monoclinic Sn6PbSi3 [Cm] | SevenNet-0 (machine-learned potential) | min. optical phonon freq. at Γ (imag. as negative) 37.90 cm-1
monoclinic CsCrF3 [C2/m] | GGA-PBE (remark: doubtful) | hole effective mass m_h* harmonically averaged over directions 9.275 m_0
rhombohedral BaAl2ZrO6 [R32] | GGA-PBE | hole effective mass m_h* harmonically averaged over directions 1.097 m_0
cubic Rb4SnS4 [P-43m] | PET-MAD-S 1.6 (machine-learned potential) | V/N 34.0 Å³/atom; vs experiment: Rb4SnS4 (P-43n): volume 33.81 Å³/atom (294 K, diffraction)
rhombohedral YCu3Te3 [R-3], using the YCu3Se3 cell parameters | GGA-PBEsol | density of electronic states g(E) within roughly 0.4 eV on either side of the Fermi level 0.100 states/eV per atom
monoclinic Sc2Si2O7 [P2_1/m] | r2SCAN+D3(BJ) | calculated band gap 5.17 eV
Na2O [Fm-3m] | revPBE+D3 | calculated band gap 1.94 eV
CuAu-I GaAlAs2, under biaxial strain of -1% in the (001) plane | LDA | V/N 22.0 Å³/atom